Computed values

[DFT-r2SCAN] La3Pd4Ga7 (space group C2/m), (100) surface: work function = 3.19 eV
[r2SCAN+rVV10] V4Zn5 (space group I4/mmm): bulk modulus = 118 GPa
[DFT-r2SCAN] Co14Ni (space group P4_2/mnm), (001) surface: work function = 4.45 eV
[r2SCAN+rVV10] ScZr3O (space group Pm-3m): volume = 18.7 Å³/atom
[DFT-r2SCAN] TiWSi (space group Pnma), (210) surface: surface energy = 2.35 J/m2
[r2SCAN+rVV10] Ta7NbW4 (space group Immm): energy of formation = -0.06 eV/atom
[DFT-HSE06] SrAu2O4 (space group I41/a): theoretical least direct gap = 3.27 eV, theoretical band gap with spin-orbit coupling = 3.13 eV
[DFT-HSE06] trilithium tantalate (space group P2/c): theoretical least direct gap = 6.30 eV; vs measured: Li3TaO4 (alloy, Fm-3m): smallest direct gap 4.95 eV (diffuse reflectance)
[r2SCANh] Y7ScTa24N48 (space group Cm): theoretical band gap = 1.36 eV
[r2SCAN+U] huntite-type neodymium iron borate: volume = 10.2 Å³/atom; vs measured: volume 10.07 Å³/atom (diffraction)
[r2SCAN+rVV10] Y2MoTe3O12 (space group Pnma): net moment = 0.00 μB/atom
[DFT-r2SCAN] TiVB4 (space group Immm): volume = 8.1 Å³/atom
[DFT-HSE06] α-strontium metatantalate: theoretical band gap = 4.82 eV; vs measured: band gap 4.4 eV (orthorhombic)
[optB86b-vdW] 1T-TiSeS: density = 4.35 g/cm³, energy above competing phases = -3 meV/atom, states at Fermi level = 0.22 per eV per atom
[DFT-r2SCAN] CaMg2Rh (space group Pnma), (001) surface: surface energy = 0.88 J/m2
[r2SCAN+rVV10] Ca3AsP (space group P2_1/c): density = 2.85 g/cm³, energy above competing phases = 36 meV/atom, cohesive energy = 3.97 eV/atom